BaNi2Si2 (No. 12)
functional: MACE-MPA-0 (machine-learned potential)
formation energy: -0.6 eV per atom

Ge2SiTa3Ti3 (No. 189), fixed Zr3Ti3Ge2Si cell
functional: r2SCAN+D3(BJ)+SOC
density of states within about 0.2 eV of the Fermi level: 0.857 states/eV per atom

InSe (No. 139)
functional: LAK
density of states within about 0.2 eV of the Fermi level: 0.129 states/eV per atom

ordered ZrTaAl0.75Ga0.25 (No. 38)
functional: SOGGA11
density of states within about 0.4 eV of the Fermi level: 0.874 states/eV per atom

TiRhAs (F-43m)
functional: GW (G0W0 from HSE06)
theoretical smallest direct gap: 2.221 eV

In3Sc3Si2Zn (No. 189)
functional: BEEF-vdW
density of states within about 0.2 eV of the Fermi level: 0.606 states/eV per atom

Ca2MgSe3Te3Y3 (No. 8)
functional: r²SCAN
formation energy: -1.7 eV per atom

AsGa3P2 (No. 115)
functional: GFN1-xTB (tight binding)
volume: 23 Å³ per atom

MgCN2 (Pnma)
functional: HSE06+BSE
binding energy of the lowest direct exciton: 1.282 eV
energy of the lowest bright exciton: 4.919 eV
refractive index at 589 nm with excitons: 1.952

Fe2Pd3Zn (No. 123)
functional: AM05
magnetic moment: 1.1 μB per atom

KAg2RhF6 (R-3)
functional: PET-MAD-S 1.6+D3(BJ) (machine-learned potential)
volume: 15 Å³ per atom

rhombohedral In2S4Zn, under biaxial strain of +0.5% in the (0001) plane
functional: TASK
theoretical band gap: 1.1 eV
experiment: unstrained In2S4Zn (R3m): band gap 2.99 eV (single crystal, 91 K, optical absorption)